GeSi5 (space group Imm2, orthorhombic) was studied in DFT (PBE), where its volume equals 21 Å³/atom.
Within DFT (PBEsol), FePtPd2Ni2 (space group C2) is found to have a volume of 13 Å³/atom.
ZrHfCu (space group C2/m, monoclinic) was studied in DFT (PBEsol), where its volume equals 18 Å³/atom.
NaCl-type ThN was studied in DFT (r2SCAN), where its volume equals 17 Å³/atom. In the lab, it shows a volume of 17.07 Å³/atom (diffraction).
Within PET-OMAD-S (machine-learned potential), Be5Zr (space group R32, rhombohedral) is found to have a volume of 12 Å³/atom.
Within r2SCAN+D3(BJ)-ATM, γ-Si3N4 (space group Fd-3m, cubic) is found to have a volume of 8 Å³/atom. As measured, Si3N4 (P63/m) has a volume of 10.39 Å³/atom (150 K, diffraction).
Sn2CuAu (space group P-3m1, trigonal) was studied in DFT (PBEsol), where its volume equals 20 Å³/atom.
Within optB88-vdW, Ti4C2Te3Se (space group Amm2) is found to have a volume of 23 Å³/atom.
Within DFT (r2SCAN), YSc2AlN4 (space group Cm) is found to have a volume of 12 Å³/atom.
ordered Ga0.8Al0.2As (space group I-4, tetragonal) was studied in GFN1-xTB (tight binding), where its volume equals 24 Å³/atom.
Within DFT (r2SCAN), half-Heusler CoZrSb is found to have a volume of 19 Å³/atom.
alpha-PbF2 (space group Pnma, orthorhombic) was studied in PET-OMAD-S (machine-learned potential), where its volume equals 16 Å³/atom. Experiment gives it a volume of 15.91 Å³/atom (diffraction).